Formula & Space group & Case & experimental value & Functional & Remark & Result \\
\hline
(11-20) GaAlNAs surface & P3m1 & film thickness 7.2 Å & - & PET-OMAD-S (machine-learned potential) & - & surface energy σ 0.2 J m-2 \\
Pb4SnSe5 & C2/m & neutral Pb vacancy (site 2 of 2), 30-atom cell, from the pure elements & - & PBEsol & - & ΔEf 1.8 eV \\
ordered Ta0.5Nb0.5N & P-6 & - & - & rev-vdW-DF2 & - & density of states within about 0.4 eV of the Fermi energy 0.117 states/eV per atom \\
Al3GaSb2As2 & Fmm2 & - & - & PBE & - & average volume per atom 27 Å³ per atom \\
Sr2CaMgF8 & I4/mmm & - & - & LDA & - & average volume per atom 13 Å³ per atom \\
ordered Zr0.25Ti0.75B2 & P6/mmm & - & - & r2SCAN & - & density of states within about 0.4 eV of the Fermi energy 0.118 states/eV per atom \\
Zr2Ti2Mg3Cd & I4mm & - & - & PBE & - & density of states within about 0.4 eV of the Fermi energy 0.749 states/eV per atom \\
(110) anatase-type zirconium(IV) oxide surface & - & film thickness 7.1 Å & bulk ZrO2 (monoclinic, P21/c): smallest direct gap = 5.3 eV (electron energy loss spectroscopy) & PBE & - & theoretical lowest direct band-gap energy E_dir 3.252 eV \\
Sb2O3 (antimony sesquioxide) & Pccn & - & formation enthalpy = -705.5 kJ/mol (orthorhombic, 298 K) & PBEsol+D3(BJ) & doubtful: it includes the strain energy of another functional's geometry & formation energy -1.3 eV/atom \\
ZrTiPd2Si4 & Pm & neutral Zr antisite on the Pd site (ZrPd) (7-fold site), 32-atom supercell & - & PBEsol & - & density of states within about 0.4 eV of the Fermi energy 0.501 states/eV per atom \\
(010) Sn2Ge3SeTe4 surface & Cm & film thickness 8.5 Å & - & PBEsol & - & average nearest-neighbor distance 2.750 Å \\
thenardite (disodium sulfate) & Fddd & (010) facet, film thickness 4.9 Å & - & PBEsol & - & surface energy σ 0.3 J m-2 \\
TaWCo6 & P-6m2 & substitutional Pt on the Co site (PtCo) (site 1 of 2), 16.7% Pt substitution & - & PBE & - & density of states within about 0.4 eV of the Fermi energy 0.762 states/eV per atom; spin polarization around the Fermi energy -11.53 %; total spin moment ms of the cell 1.739 μ_B; largest on-site spin moment 0.521 μ_B \\
alpha-tungsten silicide & - & - & a = 3.2, c = 7.81 Å (C11b), density = 9.9 g/cm³ (C11b) & PBE & - & lattice parameter a 3.229 Å; c-axis length 7.868 Å; theoretical density 9.714 g/cm^3; average nearest-neighbor distance 2.613 Å; closest atom–atom distance 2.605 Å \\
BaSrHfZrO6 & Pmmm & - & - & HSEsol & - & theoretical band gap 4.8 eV \\
CSi3 & C2/m & - & - & LDA & - & density of states within about 0.4 eV of the Fermi energy 0.161 states/eV per atom \\
ordered In0.75Ga0.25Te & P3m1 & neutral In vacancy (VIn) (site 1 of 3), 32-atom simulation cell, with respect to the elemental phases & - & MACE-MPA-0+D3(BJ) (machine-learned potential) & - & ΔEf 1.8 eV \\
GdScO3 (gadolinium scandium oxide) & Pnma & (100) facet, film thickness 11.5 Å & - & PBE & - & largest on-site spin moment 6.805 μ_B \\
HfZnO3 & R32 & - & - & mBJ & - & theoretical band gap 5.4 eV \\
ZrTa & Cmmm & - & - & PBEsol & - & formation energy 0.1 eV/atom \\
AlTaO4 & P2/c & (001) surface, 4.9 Å film & - & SCAN & - & EA 4.0 eV \\
W2Mo2TeS3Se4 & Pm & - & - & PBE+D3(BJ) & - & hole effective mass (harmonic mean over directions) 0.930 m_0; mixing energy relative to WMoS2Se2 and WMoTe2Se2 in the Pm structure 7.282 meV atom⁻¹ \\
Na2HgO2 & - & thin film exposing the (110) face, about 7 Å thick, with lead in place of the outermost mercury & - & PBE & - & EA 3.0 eV \\
NbRu3Al2 & Cmmm & neutral Ru-on-Nb antisite, 24-atom cell, from the pure elements & - & rev-vdW-DF2 & doubtful: it includes the strain energy of another functional's geometry & ΔEf 2.0 eV \\
(11-20) Ga2Al2As3Sb surface & R3m & film thickness 4.1 Å & - & PBEsol & - & theoretical lowest direct band-gap energy E_dir 1.608 eV \\
(110) zinc-blende gallium bismide surface & - & film thickness 11.2 Å & - & revPBE & doubtful & density of states within about 0.2 eV of the Fermi energy 0.040 states/eV per atom \\
CuGaAsCl & Cc & - & - & PET-OMAD-S (machine-learned potential) & - & bulk modulus K 31 GPa \\
ordered Ge1.5Si1.5N4 & Pm & neutral Si vacancy (VSi) (site 1 of 3), 28-atom simulation cell, with respect to the elemental phases & - & PBEsol & - & ΔEf 11.7 eV \\
L10 AuCu & P4/mmm & (110) surface, 8.2 Å film & - & PBE & - & E_vac − EF 4.9 eV \\
(100) theta-aluminum(III) oxide surface & - & film thickness 5.7 Å & Al2O3 (amorphous): electron affinity = 3 eV & revPBE+D3(BJ) & - & EA 2.6 eV \\
Ge (germanium) & - & - & bulk modulus = 74.9 GPa (298 K) & PET-OMat-S (machine-learned potential) & - & bulk modulus K 56 GPa \\
beta-Si3N4 & P63/m & (0001) surface, 5.8 Å film & - & LDA & - & E_vac − E_VBM 6.6 eV \\